Simulation summary

DFT-PBEsol predicts that Nb2InK3O8 (space group P-3m1) (remark: without LO-TO splitting) has a maximum zone-center phonon frequency (no LO-TO splitting) of 888 cm-1.
DFT-PBEsol predicts that TiAgCuFr2S4 (space group C222) has a volume of 26.0 Å³/atom.
DFT-r2SCAN predicts that KGaPH (space group P3m1) has a me* of 0.17 m0.
PET-MAD-S 1.6+D3(BJ) (machine-learned potential) predicts that CuAlS2 (space group P-4m2) has a volume of 18.0 Å³/atom. In experiments on CuAlS2 (I-42d), the volume is 18.38 Å³/atom (diffraction).